{"formula": "NaLiV2O4", "sg": "C2/m", "xc": "r²SCAN+U", "calculated least direct gap [eV]": 1.44}
{"formula": "RbNaFe2O4", "sg": "P21", "xc": "r2SCAN", "calculated band gap [eV]": 2.6}
{"formula": "tetragonal Sr3Fe2O4Cl2", "sg": "I4/mmm", "xc": "r²SCAN+U", "calculated least direct gap [eV]": 3.03}
{"formula": "tetragonal CsNaSiF6", "sg": "P4/nmm", "xc": "r2SCAN", "calculated band gap [eV]": 7.6}
{"formula": "AgRuO3", "sg": "R-3c", "xc": "r²SCAN+rVV10", "calculated least direct gap [eV]": 0.57}
{"formula": "monoclinic TlTi5Te3", "sg": "Cm", "xc": "PBEsol", "density [g/cm³]": 7.32, "states at Fermi level [per eV per atom]": 0.87}
{"formula": "orthorhombic CsAgZrTe3", "sg": "Cmcm", "xc": "PBE", "volume [Å³ per atom]": 35}
{"formula": "Tl2SnSe2", "sg": "P-3m1", "xc": "r²SCAN+rVV10", "density [g/cm³]": 7.62, "cohesive energy [eV/atom]": 3.14, "states at Fermi level [per eV per atom]": 0.043}
{"formula": "Na3Bi", "sg": "P63/mmc", "xc": "r²SCAN+rVV10", "formation energy [eV per atom]": -0.4, "experiment": "formation enthalpy -191 kJ/mol"}
{"formula": "tetragonal La5SbSe4", "sg": "I4/mmm", "xc": "PBE", "calculated band gap [eV]": 0.0}
{"formula": "cubic Na2MnFeH6", "sg": "Fm-3m", "xc": "PBE", "formation energy [eV per atom]": 0.0}
{"formula": "Na2CoIrO4", "sg": "Imma", "xc": "r2SCAN", "density [g/cm³]": 7.42, "cohesive energy [eV/atom]": 4.53}
{"formula": "KBS2O8", "sg": "P-4", "xc": "r2SCAN", "net magnetic moment [μB per atom]": 0.0}
{"formula": "monoclinic FeS4", "sg": "P21/c", "xc": "PBE", "density [g/cm³]": 2.81, "energy above competing phases [meV/atom]": 271, "cohesive energy [eV/atom]": 3.48}
{"formula": "orthorhombic lutetium(III) sulfide (Lu2S3)", "sg": "Pnma", "xc": "r²SCAN+rVV10", "volume [Å³ per atom]": 20}
{"formula": "CsFeSiO4", "sg": "F-43m", "xc": "PBE", "volume [Å³ per atom]": 19}
{"formula": "orthorhombic TlFeO2", "sg": "Ima2", "xc": "r²SCAN+U", "formation energy [eV per atom]": -1.3}
{"formula": "orthorhombic CuMg2InSe4", "sg": "Pmn21", "xc": "r2SCAN", "density [g/cm³]": 4.42, "energy above competing phases [meV/atom]": 21, "cohesive energy [eV/atom]": 3.47}
{"formula": "CsEuBr2Cl", "sg": "Pnma", "xc": "r²SCAN+rVV10", "density [g/cm³]": 4.27, "energy above competing phases [meV/atom]": 32, "cohesive energy [eV/atom]": 3.85}
{"formula": "cubic RbK2ScF6", "sg": "Fm-3m", "xc": "HSE06", "calculated least direct gap [eV]": 8.02}
{"formula": "monoclinic K5Ni2O6", "sg": "Cm", "case": "pH: 14", "xc": "a Pourbaix diagram (r²SCAN, with tabulated energies of ions and oxides)", "driving force to decompose in water at pH 14 and 1.23 V [eV per atom]": 0.57, "share of its atoms other than O and H that dissolve or leave as gas at pH 14 and 1.23 V [%]": 71, "volume of the solids with oxygen that it turns into at pH 14 and 1.23 V, over its own": 0.2}
{"formula": "orthorhombic iron sesquioxide (Fe2O3)", "sg": "Ima2", "xc": "r²SCAN+U", "largest atomic moment [μB]": 4.00, "magnetisation [T]": 0.26, "lead of parallel spins over the best other order [meV per magnetic atom]": -244, "experiment": "Fe2O3 (R-3c): ordered moment 4.22 μB (for Fe); Fe2O3 (γ (spinel), Fd-3m): saturation magnetisation 0.52 T"}
{"formula": "monoclinic Zr5S9F2", "sg": "Cm", "xc": "r²SCAN+rVV10", "volume [Å³ per atom]": 22}
{"formula": "orthorhombic CsMnFeN2", "sg": "Cmme", "xc": "r2SCAN", "net magnetic moment [μB per atom]": 0.0}